With MACE-MPA-0 (machine-learned potential), we obtain for the (110) facet of AgHfMgZr (P4mm) (film 6.7 angstroms in thickness) a surface energy of 1.30 J/m².
With r2SCAN meta-GGA, we obtain for C6Hf2Ta6V (Immm) a density of 13.12 g/cm³, a mean distance to the nearest neighbour of 2.152 Å, a lattice constant a of 4.366 Å, a lattice constant b of 9.510 Å, a lattice constant c of 9.545 Å and a mean distance from Hf to its 4 nearest neighbours of 2.259 Å.
With r2SCAN+rVV10, we obtain for the (010) facet of Mo3Nb2Ta (Cmmm) (film 9.2 angstroms in thickness) a surface energy of 2.92 J/m².
Calculations on diamond cubic Si (Fd-3m) with GGA-PBEsol yield a computed widest gap near the Fermi level of 0.461 eV and a computed gap between filled and empty levels of 0.461 eV. Experimentally, Si (Fd-3m) has a band gap of 1.1 eV (diamond cubic).